Calculated properties

| crystal | symmetry | case | method | remark | result | expt. |
|---|---|---|---|---|---|---|
| Sc3AuGa3Ge2 | P-62m | - | r2SCAN | - | D(E) averaged from about 0.2 eV below to about 0.2 eV above EF 0.509 states/eV per atom | - |
| CuPt4Ba2Ge3 | P-4m2 | - | v2-sregTM | - | D(E) averaged from about 0.2 eV below to about 0.2 eV above EF 0.571 states/eV per atom | - |
| Mo5WNb2 | Imm2 | - | LDA | - | D(E) averaged from about 0.2 eV below to about 0.2 eV above EF 0.485 states/eV per atom | - |
| CaNi2As2 | P4/nmm | - | SCAN | doubtful: the k-mesh, or the interpolation on it, may be too coarse | D(E) averaged from about 0.2 eV below to about 0.2 eV above EF 0.586 states/eV per atom | - |
| Hg2ZnSSe2 | P3m1 | at 3 GPa | r2SCAN | - | D(E) averaged from about 0.2 eV below to about 0.2 eV above EF 0.398 states/eV per atom | - |
| Ta5Mo | Cmmm | at 16 GPa | r2SCAN | - | D(E) averaged from about 0.2 eV below to about 0.2 eV above EF 1.000 states/eV per atom | - |
| Cu7Pb | I4/mmm | on the lattice of Fe7Pb | r2SCAN | - | D(E) averaged from about 0.2 eV below to about 0.2 eV above EF 0.289 states/eV per atom | - |
| WPd7Pt | Imm2 | - | MGGAC | - | D(E) averaged from about 0.2 eV below to about 0.2 eV above EF 0.694 states/eV per atom | - |
| CuAu3Sc4 | P4/mmm | biaxially strained by +1.5% in the (001) plane, cell otherwise fixed | vdW-DF-cx | - | D(E) averaged from about 0.2 eV below to about 0.2 eV above EF 0.767 states/eV per atom | - |
| IrB2 (iridium diboride) | Pmmn | at 20 GPa | LDA (VWN) | - | D(E) averaged from about 0.2 eV below to about 0.2 eV above EF 0.256 states/eV per atom | - |
| simple cubic barium bismuth oxide | - | at 6 GPa | WC | - | D(E) averaged from about 0.2 eV below to about 0.2 eV above EF 0.159 states/eV per atom | - |
| Ge3SSe3Te2 | P3m1 | - | mBEEF | - | D(E) averaged from about 0.2 eV below to about 0.2 eV above EF 0.457 states/eV per atom | - |
| Lu2SbO2 | I4/mmm | - | HSE06 | - | D(E) averaged from about 0.2 eV below to about 0.2 eV above EF 0.102 states/eV per atom | - |
| Co4Ag | I4/m | -3% (001) biaxial strain | PBEsol | - | D(E) averaged from about 0.2 eV below to about 0.2 eV above EF 0.966 states/eV per atom; spin polarisation of the electronic states near the Fermi level -67.63 %; largest atomic spin magnetic moment 1.632 μ_B; MCA energy (positive for easy-axis anisotropy) 0.046 meV per atom; magnetocrystalline anisotropy energy per unit volume (positive values favor an easy axis) 0.645 MJ/m³; atomic orbital magnetic moment (most magnetic element) 0.078 μ_B | - |
| cubic Laves phase Co2Ta | - | - | LDA | - | D(E) averaged from about 0.2 eV below to about 0.2 eV above EF 1.633 states/eV per atom; spin polarisation of the electronic states near the Fermi level -5.68 %; largest atomic spin magnetic moment 0.125 μ_B | - |
| ZnAg4Sc5 | P4/mmm | -4.5% uniaxial deformation along [110] | r2SCAN | - | D(E) averaged from about 0.2 eV below to about 0.2 eV above EF 0.730 states/eV per atom; uniaxial stress (tension positive) -4.327 GPa | - |
| SnAg2SbSe4 | P2/m | -2.4% (001) biaxial strain | v2-sregTM | - | D(E) averaged from about 0.2 eV below to about 0.2 eV above EF 0.203 states/eV per atom | - |
| Hg2CdMgTe4 | I-4m2 | - | BEEF-vdW | - | D(E) averaged from about 0.2 eV below to about 0.2 eV above EF 0.473 states/eV per atom | - |
| Ru3Ni | Pmm2 | +1.5% biaxial strain in the (001) plane, other dimensions held | WC | - | D(E) averaged from about 0.2 eV below to about 0.2 eV above EF 1.062 states/eV per atom; mean magnitude of the group velocity on the Fermi surface 3.432 10⁵ m/s | - |
| Fe2N | P-31m | - | LDA | - | D(E) averaged from about 0.2 eV below to about 0.2 eV above EF 1.119 states/eV per atom; spin polarisation of the electronic states near the Fermi level -45.04 %; largest atomic spin magnetic moment 1.173 μ_B | Fe2N (Pbcn): ordered moment = 0.06 μB (for Fe, average moment per Fe) |
| InAu8 | I4/mmm | -0.75% uniaxial deformation along [110] | r2SCAN | doubtful | D(E) averaged from about 0.2 eV below to about 0.2 eV above EF 0.311 states/eV per atom | - |
| Co3Si | P63/mmc | - | LDA | - | D(E) averaged from about 0.2 eV below to about 0.2 eV above EF 1.109 states/eV per atom | - |
| Ti3TeSe | Cmcm | at the lattice parameters of V3TeSe | LDA | doubtful | D(E) averaged from about 0.2 eV below to about 0.2 eV above EF 0.610 states/eV per atom | - |
| Ni2AuCuCo | P4mm | biaxially strained by +1.6% in the (001) plane, cell otherwise fixed | LDA | - | D(E) averaged from about 0.2 eV below to about 0.2 eV above EF 1.052 states/eV per atom; spin polarisation of the electronic states near the Fermi level -57.56 %; largest atomic spin magnetic moment 1.721 μ_B | - |